[GW (G0W0 from r2SCAN)] Ga₂AlP₂As (space group P3m1), P_As[0] (next to 1 Al and 3 Ga), 36-atom cell: calculated widest gap near the Fermi level = 2.050 eV, calculated gap between filled and empty levels = 2.050 eV
[HSE06] YPb₂SbO₆ (space group C2/m), Y_Sb[0], 40-atom cell: calculated widest gap near the Fermi level = 1.887 eV, calculated gap between filled and empty levels = 0.839 eV, net spin moment of the cell = 2 μB, largest spin moment on one atom = 0.375 μB
[evGW0@r2SCAN] orthorhombic Cu₂ZnSiS₄: calculated widest gap near the Fermi level = 2.307 eV, calculated gap between filled and empty levels = 2.307 eV; vs observed: band gap = 2.94 eV (orthorhombic, wurtzite-derived)
[r²SCAN] AgAlS₂ (space group P3m1), Se_S (4-fold site), 12.5% Se: calculated widest gap near the Fermi level = 2.033 eV, calculated gap between filled and empty levels = 2.033 eV; vs observed: undoped AgAlS2 (I-42d): band gap = 3.13 eV (single crystal, room-temperature gap)